* CdSe [Fm-3m]: hybrid DFT (HSE06) theoretical maximum bandgap in the neighbourhood of the Fermi energy 0.305 eV, theoretical E$_{LUMO}$ − E$_{HOMO}$ 0.305 eV; vs measured: CdSe (P63mc): band gap = 1.7 eV (bulk)
* Ruddlesden–Popper Sr$_3$Ti$_2$O$_7$, Bi substituting for Ti, 1 in 8: hybrid DFT (HSE06) theoretical maximum bandgap in the neighbourhood of the Fermi energy 1.861 eV, theoretical E$_{LUMO}$ − E$_{HOMO}$ 0.000 eV; vs measured: undoped Sr3Ti2O7 (I4/mmm): band gap = 3.44 eV (powder, 295 K, diffuse reflectance)
* (1 1 0)-oriented Fe$_4$Ir surface [I4/m, tetragonal], 13.7 Å film: PBEsol+DMFT largest screened d-shell local moment in the paramagnetic phase 2.715 Bohr magnetons, max. instantaneous d moment 2.882 Bohr magnetons
* Pd$_5$AgSi [P4/mmm, tetragonal], Pt substituting for Pd (12-fold site), 1 in 20: DFT (r2SCAN) density of states within about 0.4 eV of the Fermi energy 0.492 states/eV per atom
* MgSc$_2$CSb [P4/mmm, tetragonal], neutral interstitial C, 30-atom cell: DFT (r2SCAN) maximum atomic displacement in the host lattice 0.188 angstrom
* NbAu4 [I4/m]: PET-OMat-S (machine-learned potential) heat of formation -0.05 eV/atom
* (10$\bar{1}$1)-oriented hexagonal zirconium monoxide surface, 5.2 Å film: DFT-PBEsol workfunction 3.24 eV
* (3 1 1)-oriented CaTl$_3$ surface [Pm$\bar{3}$m, cubic], 8.6 Å film: DFT-PBEsol (remark: doubtful: the cells may differ in a second way, such as a distortion that only some of them made, so their differences needn't come from the stated change) surface energy σ 0.57 J/m2